Calculated properties

formula & space group & case & method & remark & result & measured \\
\hline
orthorhombic Cu$_2$Ba$_3$LiSe$_2$SF$_3$ & Pmmn, orthorhombic & (301)-oriented surface & DFT (r2SCAN) & - & γ$_{surf}$ 0.52 J m⁻² & - \\
TaNi₂SbTe₂ & P2₁/m, #11 & - & r²SCAN+rVV10 & - & ρ 8.39 g/cm^3; E$_{hull}$ (compound itself excluded from the hull) 105 meV atom⁻¹; cohesive energy 4.59 eV per atom; D(E$_F$) 0.69 per eV per atom & - \\
ScAlGe3O9 & P-1 & - & DFT (r2SCAN) & - & magnetic moment 0.00 Bohr magnetons per atom & - \\
chalcopyrite beryllium silicon nitride & I$\bar{4}$2d, tetragonal & - & hybrid DFT (HSE06) & - & calculated lowest direct bandgap 4.88 eV; ρ 3.27 g/cm^3 & BeSiN2 (wurtzite, P63mc): density = 3.24 g/cm³ (X-ray density) \\
orthorhombic ZrHfBa$_2$N$_4$ & Pmma, orthorhombic & - & DFT (r2SCAN) & - & magnetic moment 0.00 Bohr magnetons per atom & - \\
monoclinic NbTaO$_5$ & Cm, monoclinic & - & r²SCAN+rVV10 & - & ΔE$_f$ -3.00 eV per atom & - \\
tetragonal CoKO$_2$ & P4/nmm, tetragonal & - & r²SCAN+U & - & calculated lowest direct bandgap 1.89 eV & - \\
tetragonal HgW$_7$TeSe & P4/nmm, tetragonal & - & r²SCAN+rVV10 & - & bulk elastic modulus 87 GPa & - \\
monoclinic Ti$_3$Se$_2$S$_2$ & C2/m, monoclinic & - & DFT (r2SCAN) & - & rigidity modulus 47 GPa; elastic modulus 115 GPa & - \\
Sn6As4OS & Pm & (20-1) surface & DFT (r2SCAN) & - & γ$_{surf}$ 0.26 J m⁻² & - \\
rhombohedral GaLaF & R$\bar{3}$m, rhombohedral & - & r²SCAN+rVV10 & - & ΔE$_f$ -2.41 eV per atom & - \\
NaCrTiO4 & Pnma & - & DFT (r2SCAN) & - & mean atomic volume 10.2 Å³/atom & - \\
U2V2O11 & P21/c & - & DD-r²SCANH with spin-orbit coupling & - & calculated band-gap energy 5.08 eV & - \\
tetragonal AlGaLa$_2$N$_4$ & I$\bar{4}$, tetragonal & - & DFT (r2SCAN) & - & mean atomic volume 14.3 Å³/atom & - \\
trigonal NdSbSiO$_6$ & P312, trigonal & - & DFT (r2SCAN) & 4f moments left out & magnetic moment 0.00 Bohr magnetons per atom & - \\
MoTeO6 & R-3 & - & r²SCAN+U & - & ρ 5.50 g/cm^3; E$_{hull}$ (compound itself excluded from the hull) 53 meV atom⁻¹ & - \\
CaCoGe & P4/nmm & (001) surface, no spin & DFT (r2SCAN) & - & γ$_{surf}$ 0.46 J m⁻² & - \\
Ti2Si2AsTe & P4/nmm & - & DFT (r2SCAN) & - & mean atomic volume 17.1 Å³/atom & - \\
monoclinic SnLa$_2$CaO$_6$ & P2$_1$/c, monoclinic & - & r²SCAN+rVV10 & - & mean atomic volume 14.2 Å³/atom & - \\
tetragonal barium carbodiimide & - & (112)-oriented surface & DFT (r2SCAN) & - & IP 3.83 eV & - \\
cubic IrRuVMg & F$\bar{4}$3m, cubic & - & RPA on RPBE's orbitals, for r²SCAN's lowest face & - & E$_{surf}$ (RPA) 2.64 J m⁻² & - \\
NaCu5Cd2Ga4 & P4/mbm & - & DFT (r2SCAN) & - & mean atomic volume 15.6 Å³/atom & - \\
tetragonal TlAu$_6$Pd & I4/mmm, tetragonal & (116)-oriented surface & DFT (r2SCAN) & - & work function Φ 4.74 eV & - \\
monoclinic ZnAg$_2$SiO$_4$ & Pc, monoclinic & neutral missing O atom & DFT (r2SCAN) & - & vacancy-induced change in total magnetic moment 0.00 Bohr magnetons & - \\
tetragonal Zr$_2$NaN$_3$ & I4/mmm, tetragonal & neutral missing N atom & DFT (r2SCAN) & - & vacancy-induced change in total magnetic moment 0.00 Bohr magnetons & - \\
monoclinic CaSr$_2$Li$_2$Na$_2$Si$_2$N$_6$ & Cm, monoclinic & - & DFT (r2SCAN) & - & mean atomic volume 13.3 Å³/atom & - \\
monoclinic Th$_3$AsN$_3$ & C2/m, monoclinic & - & DFT (r2SCAN) & - & magnetic moment 0.00 Bohr magnetons per atom & - \\
monoclinic AlSr$_3$LiSb$_2$Se$_2$ & P2/m, monoclinic & - & DD-r²SCANH with spin-orbit coupling & - & DD-r2SCANH minimum direct gap minus fundamental gap 0.07 eV & - \\
SrGe4O9 & P321 & - & hybrid DFT (HSE06) & without LO-TO splitting & highest-frequency Γ mode without LO–TO splitting 936 1/cm & - \\
monoclinic magnesium fluoroborate (Mg(BF$_4$)$_2$) & C2/m, monoclinic & - & a hybrid's calculation of manganese's light (HSE06 ΔSCF on r²SCAN+U's structure, scaled to measurement) & - & Mn²⁺ emission energy 2.32 eV & - \\
tetragonal Sn$_{12}$Ni$_5$ & P4/mmm, tetragonal & - & DFT (r2SCAN) & - & calculated band-gap energy 0.00 eV & - \\
tetragonal Ta$_2$TiScC$_3$N & P4/nmm, tetragonal & - & DFT (r2SCAN) & - & ΔE$_f$ -1.14 eV per atom & - \\